{"formula": "orthorhombic MgAl2Te4", "sg": "Ama2", "case": "with the lattice vectors of MgGa2Te4", "xc": "HSE06", "computed band gap [eV]": 1.76}
{"formula": "CuAu-I ordered InGaAs2", "sg": "P-4m2", "xc": "GW (G₀W₀@HSE06)", "computed band gap [eV]": 0.87, "expt.": "Ga0.5In0.5As (alloy, F-43m): band gap 0.72 eV (polycrystal, 300 K, direct, n = 5e16 to 2.5e18 cm-3, photoconductivity)"}
{"formula": "2H-WTe2", "sg": "P63/mmc", "case": "-0.75% uniaxial strain along [11-20]", "xc": "HSE06", "computed band gap [eV]": 1.25, "expt.": "WTe2 (1T' monolayer, Pmn21): band gap 0.06 eV (monolayer, film, ARPES)"}
{"formula": "L12 FePt3", "case": "under 10 GPa", "xc": "r2SCAN", "remark": "not the ground state", "computed band gap [eV]": 0.00}
{"formula": "trigonal calcium disulfide (CaS2)", "sg": "P-3m1", "xc": "LDA", "computed band gap [eV]": 0.00}
{"formula": "hexagonal SiGe", "sg": "P-6m2", "case": "-1.5% biaxial strain parallel to (10-10)", "xc": "HSE06", "computed band gap [eV]": 0.93, "expt.": "Si0.5Ge0.5 (alloy, amorphous): optical gap 1.45 eV (film, hydrogenated a-Si,Ge:H, about 50 at.% Ge, glow discharge, Tauc plot)"}
{"formula": "orthorhombic La4PtO8", "sg": "Cmmm", "case": "under 6 GPa", "xc": "HSE06", "computed band gap [eV]": 3.16}
{"formula": "monoclinic PbHgS2", "sg": "C2/m", "xc": "r2SCAN-L", "computed band gap [eV]": 0.00}
{"formula": "tetragonal UPtGa5", "sg": "P4/mmm", "xc": "HSE06", "remark": "not the ground state", "computed band gap [eV]": 0.00, "expt.": "band gap 0 eV (a metal, no gap)"}
{"formula": "rhombohedral In4Al3As4Sb3", "sg": "R3m", "case": "with the lattice vectors of In4Al3P4Sb3", "xc": "r2SCAN", "computed band gap [eV]": 0.15}
{"formula": "SnGeSe2", "sg": "Pmn21", "case": "+0.5% uniaxial strain along [100]", "xc": "GW (G₀W₀@PBEsol)", "computed band gap [eV]": 0.82}
{"formula": "monoclinic C10H24P2O4", "sg": "C2/m", "case": "+2% uniaxial deformation along [001]", "xc": "HSE06+D3(BJ)", "computed band gap [eV]": 4.85}